Simulation summary

[r²SCAN+rVV10] Ge₄SSe₃ (#4), Ga substitutional on Ge (Ga_Ge) (site 4 of 4), 1 of 16 replaced: calculated largest eigenvalue gap in the neighborhood of the Fermi level = 0.826 eV, calculated gap between the highest occupied and lowest unoccupied levels = 0.000 eV [measured: GeS0.25Se0.75 (alloy, Pnma): band gap = 1.27 eV (nanostructure, diffuse reflectance)]